Computed values

Sr3MnGaO6 (C2/c)
functional: PBE+U
largest spin moment on one atom: 3.870 μB

wolframite nickel tungsten oxide, [001] axis strained uniaxially by -0.75%
functional: PBEsol
largest spin moment on one atom: 1.541 μB
energy relative to the unstrained cell: 0.491 meV/atom
uniaxial stress, positive in tension: -1.803 GPa
measured: unstrained NiWO4 (P2/c): ordered moment = 2.25 μB (single crystal, for Ni, single-crystal neutron diffraction)

VSnS4 (P3m1)
functional: r2SCAN
largest spin moment on one atom: 1.175 μB

MnInAlO4 (Imma)
functional: PBE+U
largest spin moment on one atom: 4.590 μB

Sr4Cr6TeO16 (C2)
functional: PBE+U
largest spin moment on one atom: 2.860 μB

LiNbO3-type manganese metastannate
functional: PBE
largest spin moment on one atom: 4.743 μB

PbMnPtO4 (Pbam)
functional: PBE+U
largest spin moment on one atom: 4.590 μB

RbNiGeO4 (Pna21)
functional: PBE+U
largest spin moment on one atom: 2.110 μB

sodium chromium oxide (NaCrO2) (C2/m), at a pressure of 4 GPa
functional: PBEsol
largest spin moment on one atom: 2.659 μB

Li6CuCrF12 (R-3)
functional: PBE+U
largest spin moment on one atom: 2.900 μB

Ba2CaIrO6 (Fm-3m)
functional: PBEsol
remark: not the ground state
largest spin moment on one atom: 1.076 μB

CdSn3Cu2O6 (P4mm)
functional: PBE+D3(BJ)
remark: doubtful
largest spin moment on one atom: 0.121 μB

BaFe2NbO6 (R3)
functional: HSE06
largest spin moment on one atom: 4.101 μB

TiMn2NbO8 (Cmmm), on the lattice of TiV2NbO8
functional: PBEsol
remark: doubtful: differences from other cells or methods may come from unequal k-meshes, smearings or other settings
largest spin moment on one atom: 2.498 μB

manganous bromide (MnBr2) (C2/m), at a pressure of 3 GPa
functional: LDA
largest spin moment on one atom: 4.652 μB
measured: MnBr2 (CdI2 type, P-3m1) at ambient pressure: ordered moment = 5 μB (for Mn)

AgFeNbO4 (P4122)
functional: r2SCAN
largest spin moment on one atom: 3.620 μB